DFT results

PET-MAD-S 1.6+D3(BJ) (machine-learned potential) gives InN2Y [Cm, #8] a volume of 13.4 Å³ per atom.

DFT (PBEsol) predicts that AlGaInP3 [P3m1, #156] (P3m1 order with 33% unlike pairs) has a volume of 21.9 Å³ per atom.

DFT (PBE) predicts that InGa2AlO6 [Cm] (-1% uniaxial strain along [100]) has a volume of 11.4 Å³ per atom.

DFT (PBEsol) predicts that Rb2HgBiF6 [Fm-3m] has a volume of 21.3 Å³ per atom.

DFT (PBEsol) predicts that Ga3Al2AsSb4 [Imm2] has a volume of 27.6 Å³ per atom.

MACE-MPA-0+D3(BJ) (machine-learned potential) predicts that ordered Cd0.5Zn0.5S [P3m1, #156] has a volume of 22.3 Å³ per atom.

DFT (PBE) gives kieserite-type H2MgO5Se (-3% uniaxial strain along [010]) a volume of 11.1 Å³ per atom.

In experiments on Li2Se (Fm-3m), the volume is 18.05 Å³/atom (diffraction). DFT (PBEsol) predicts that antifluorite Li2Se has a volume of 17.5 Å³ per atom.

SevenNet-0 (machine-learned potential) predicts that Ge4Si4VW3 [Imm2, #44] (at 2.5 GPa) has a volume of 14.1 Å³ per atom.

PET-OMAD-S (machine-learned potential) predicts that BiMg3 [Pm-3m, #221] has a volume of 23.8 Å³ per atom.

DFT (PBEsol) gives ordered Zr0.5Ti0.5GeSi [C2, #5] a volume of 15.9 Å³ per atom.

Stillinger-Weber (force field) gives ordered Cd0.5Hg0.5S0.5Te0.5 [Pmm2, #25] (+1% biaxial strain in the (001) plane) a volume of 29.3 Å³ per atom.